Calculated properties

When WMoP2Br2 (P-6m2, No. 187) (at 1 GPa) is calculated with r2SCAN+rVV10, the D(E) averaged from about 0.2 eV below to about 0.2 eV above EF is 0.979 states/eV per atom. We ran DFT-r2SCAN on germanium (Ge) (P43212, No. 96) and found that its volume per atom is 21.0 Å3/atom. In the lab, Ge (P43212) shows a volume of 20.45 Å³/atom (diffraction). We ran DFT-HSE06 on a sheet of WMoO6 (+0.5% uniaxial strain along a shortest lattice vector) (remark: doubtful) and found that its electron affinity is 6.80 eV. When Mg2AuAg (Fm-3m, No. 225) (-1.5% biaxial strain in the (111) plane) is calculated with DFT-PBE, the D(E) averaged from about 0.2 eV below to about 0.2 eV above EF is 0.273 states/eV per atom, the ⟨vF⟩ is 12.61 10⁵ m/s and the mean biaxial stress (tension positive) is -2.488 GPa.